First-principles data

With SevenNet-0 (machine-learned potential), we obtain for NbMoGa10 (#148) an elastic modulus C44 of 17.55 GPa, a Voigt-Reuss-Hill Poisson ratio ν_VRH of 0.438, a longitudinal wave velocity of the polycrystalline aggregate of 3.686 km s⁻¹, a transverse wave speed c_T in a polycrystalline solid of 1.221 km s⁻¹ and a θ_D from elastic constants of 162.5 K.
Calculations on VHf2IrO8 (#44) (at a pressure of 10 GPa) with PBEsol yield a mean atomic volume of 10.8 Å³ per atom.
Calculations on Cr2CoPd (#123) with PET-OMat-S (machine-learned potential) yield a B_0 of 185 GPa.
With HSE06@PBE, we obtain for LiMgN (Pnma) a calculated minimum direct band gap of 3.516 eV. In the lab, LiMgN (alloy, Fm-3m) shows a band gap of 3.2 eV (photoacoustic spectroscopy).
Calculations on Cs2LiGaCl6 (#166) (lattice fixed to that of Cs2LiScCl6) with PBEsol yield an average nearest-neighbor distance of 2.648 angstrom and a Ga-site bond length averaged over the 6 nearest neighbours of 2.389 angstrom.
With PBEsol, we obtain for Co5Cu (P-62m) a mean atomic volume of 10.5 Å³ per atom.
With SevenNet-l3i5 (machine-learned potential), we obtain for Ca2RuO4 (#139) a mean atomic volume of 12.9 Å³ per atom. In the lab, Ca2RuO4 (Pbca) shows a volume of 12.69 Å³/atom (diffraction).
Calculations on Zr3Al3C5 (P63/mmc) (-3.6% biaxial strain in the (11-20) plane, other dimensions held) with PET-OMat-S (machine-learned potential) yield a strain energy of 50.17 meV/atom and a mean biaxial stress (tension positive) of -19.65 GPa.
Calculations on Sr2HfTiO6 (I4/m) with LAK (remark: doubtful) yield an electron effective mass m* of 0.86 m_e.
Calculations on Ga2AlP3 (#119) with GFN1-xTB (tight binding) yield a mean atomic volume of 22.1 Å³ per atom.
With PBEsol, we obtain for MgBi2O5 (#63) (at a pressure of 3 GPa) a density of states within about 0.4 eV of the Fermi energy of 0.295 states/eV per atom.
Calculations on cubic PbHfO3 (#221) with LDA (remark: doubtful: it includes the strain energy of another functional's geometry) yield a relative energy E_rel (reference: Imma structure) of 27.02 meV/atom.
With GFN1-xTB (tight binding), we obtain for NiSi2 (Fm-3m) a mean atomic volume of 15.0 Å³ per atom. Measurements on NiSi2 (Fm-3m) find a volume of 13.17 Å³/atom (diffraction).
With PBE, we obtain for HfO2 (P42/nmc) (-2% uniaxial strain along [001]) a calculated band-gap energy of 4.47 eV. In experiments on unstrained HfO2 (phase not stated), the band gap is 5.5 eV (bulk).
Calculations on NaCuF2 (#123) with SevenNet-l3i5 (machine-learned potential) yield an elastic modulus C44 of 18.24 GPa, a Voigt-Reuss-Hill Poisson ratio ν_VRH of 0.396, a longitudinal wave velocity of the polycrystalline aggregate of 4.372 km s⁻¹, a transverse wave speed c_T in a polycrystalline solid of 1.815 km s⁻¹ and a θ_D from elastic constants of 266.3 K.
With PBEsol, we obtain for ordered Cd0.2Mg0.8O (#8) a density of 3.796 g/cm³, an average nearest-neighbor distance of 1.994 angstrom, a lattice parameter a of 10.96 angstrom, a unit-cell parameter b of 3.290 angstrom, a cell parameter along the c axis of 8.100 angstrom and an angle between the a and c axes of the conventional cell of 119.8 °.
With MACE-MPA-0 (machine-learned potential), we obtain for SnGeTe2 (R-3m) (-1% biaxial strain in the (11-20) plane) a mean atomic volume of 29.4 Å³ per atom.
Calculations on CoRu3Si4 (Pm) (at 8 GPa) with r2SCAN yield a density of states within about 0.2 eV of the Fermi energy of 0.520 states/eV per atom, a spin polarization P close to the Fermi level of -18.91 % and a max. atomic spin moment m_s of 0.831 μ_B.
With PBEsol, we obtain for TiTa3NbC5 (#160) (uniaxial [0001] strain of -3%, laterally clamped) a density of states within about 0.2 eV of the Fermi energy of 0.279 states/eV per atom, a strain energy of 17.95 meV/atom and a uniaxial stress (tension positive) of -17.99 GPa.
Calculations on Cd3O2Se (#164) with WC yield a mean atomic volume of 15.9 Å³ per atom.
With r2SCAN, we obtain for SnSi2O6 (#15) a lattice parameter a of 9.709 angstrom, a unit-cell parameter b of 8.931 angstrom, a cell parameter along the c axis of 5.359 angstrom, a density of 4.110 g/cm³, an average nearest-neighbor distance of 1.659 angstrom and an angle between the a and c axes of the conventional cell of 109.6 °.
With PBE, we obtain for GeO2 (#12) a G_H of 60.51 GPa and a modulus of elasticity (Hill average) of 161.9 GPa. Measurements on GeO2 (amorphous, vitreous) find a shear modulus of 18.1 GPa (298 K) and a Young's modulus of 45 GPa (77 K).
With PBE, we obtain for Hf3GeO8 (P-43m) an electron effective mass m* of 1.45 m_e.
Calculations on AlB2-type CaSi2 with PBEsol yield a density of 2.688 g/cm³, an average nearest-neighbor distance of 2.605 angstrom, a lattice parameter a of 4.052 angstrom, a cell parameter along the c axis of 4.182 angstrom and a Ca-site bond length averaged over the 12 nearest neighbours of 3.138 angstrom. Experiment gives CaSi2 (C12, R-3m) a density of 2.5 g/cm³.